First-principles data

PBE gives monoclinic MgO₂Zn (C2) a calculated energy band gap of 1.93 eV. Experiment gives MgO2Zn (alloy, P63mc) a band gap of 4.5 eV (film).

PET-OMat-S (machine-learned potential) gives trigonal HgSTeZn (P3m1) ((0001) biaxial strain, ε = +0.75%) an E_strained − E_unstrained of 0.919 meV per atom and a mean biaxial stress (tension positive) of 0.663 GPa.

PBEsol predicts that B6N3AsP2 (Cm) (+1% biaxial strain in the (001) plane) has an average volume per atom of 9.0 Å^3/atom.

PBEsol predicts that orthorhombic NiGe (Pnma) has a density of states N(E) averaged over approximately EF ± 0.4 eV of 0.315 states/eV per atom.

MEAM (force field) gives tetragonal Fe₅MnNi₆ (P4/mmm) ((001) biaxial strain, ε = -1%) an E_strained − E_unstrained of 2.389 meV per atom and a mean biaxial stress (tension positive) of -3.421 GPa.

PBEsol predicts that In8NAs4Sb3 (P3m1) has a ρ of 5.754 g/cm³, a mean NN distance of 2.596 Å, a lattice parameter a of 4.316 Å, a unit cell dimension c of 28.59 Å and an average first-shell bond length around the In site of 2.651 Å.

PBE predicts that rhombohedral Li₂MgMn₃O₈ (R3̄m) (ε_biax = -2.4% in the (0001) plane, all other strains zero) has a mean NN distance of 1.903 Å, a shortest Mg–neighbor distance in the first coordination shell of 2.043 Å and a longest Mg bond length in the first coordination shell of 2.043 Å.

PET-OMAD-S (machine-learned potential) predicts that trigonal CdSSe₂Sn₂ (P3m1) (same cell size and shape as PbSn₂SSe₂) (remark: doubtful: a control may not isolate what it is meant to, or may not be quite as described) has a second-order elastic constant C11 of 44.60 GPa, a second-order elastic constant C12 of 32.31 GPa, a second-order elastic constant C13 of 4.93 GPa, a second-order elastic constant C33 of 11.29 GPa and a second-order elastic constant C44 of -10.23 GPa.

WC gives NbNO (I41md) (+2% uniaxial strain along [110]) a calculated minimum direct band gap of 1.325 eV. Measurements on NbNO (P21/c) find a band gap of 2.1 eV (film).

PBEsol gives InBeAs (P63/mmc) (remark: doubtful) an incompressibility of 58 GPa.

PET-OMat-S (machine-learned potential) predicts that rhombohedral AsCu₆P₃ (R3̄m) has an incompressibility of 96 GPa.

HSE03 gives tetragonal Ca₂FeO₆Ta (P4/mmm) a largest atomic spin magnetic moment of 4.252 μ_B.

PBEsol gives orthorhombic FeMnNi₃Pd₃ (Pmm2) (+0.8% [001] uniaxial strain) an average volume per atom of 12.6 Å^3/atom.

r²SCAN gives tetragonal HfN₂Zr (P4/mmm) a second-order elastic constant C13 of 111.3 GPa, a second-order elastic constant C33 of 599.8 GPa, a second-order elastic constant C44 of 128.0 GPa, a νH of 0.248, a speed of sound (longitudinal, polycrystalline) of 6.900 km s⁻¹ and an isotropic aggregate VS of 3.996 km s⁻¹.

PBE predicts that monoclinic NbO₄V (P2/m) (remark: not the ground state) has an average volume per atom of 11.1 Å^3/atom.

LDA gives tetragonal CrMoO₆Sr₂ (P4/mmm) ((001) biaxial strain, ε = +1%) (remark: not the ground state; doubtful) an E_strained − E_unstrained of 2.469 meV per atom.

GFN1-xTB (tight binding) predicts that wurtzite aluminum phosphide has an average volume per atom of 21.5 Å^3/atom.

PBEsol predicts that tetragonal GeSi₇VW₃ (I4mm) has a density of states N(E) averaged over approximately EF ± 0.4 eV of 0.250 states/eV per atom.

PBEsol gives rhombohedral N₂TiZr (R3̄m) an average volume per atom of 10.6 Å^3/atom.

r²SCAN predicts that PdPt3SiGe3 (Pm) (on the lattice of PdNi3SiGe3) has a calculated energy band gap of 0.00 eV.

SCAN gives trigonal Al₂C₄Ti₃W₃ (P3m1) (remark: doubtful: it includes the strain energy of another functional's geometry) an E_form of -0.41 eV/atom.

PBEsol predicts that TiHfO4 (F-43m) (on the lattice of GeHfO4) has a calculated energy band gap of 4.37 eV. When TiHfO4 (orthorhombic, Pbcn) is measured, the optical gap is 3.42 eV (film, as deposited, indirect allowed transition, XPS Hf:Ti 0.48:0.52, optical absorption).

MACE-MPA-0 (machine-learned potential) gives orthorhombic CoFeNiPd (Pmmm) an average volume per atom of 12.5 Å^3/atom.

PBE+D3(BJ) predicts that In8TeSSe6 (R3m) (-3% biaxial strain in the (0001) plane) has a lowest optical-branch frequency at the BZ center (negative for an imaginary mode) of 37.79 cm-1.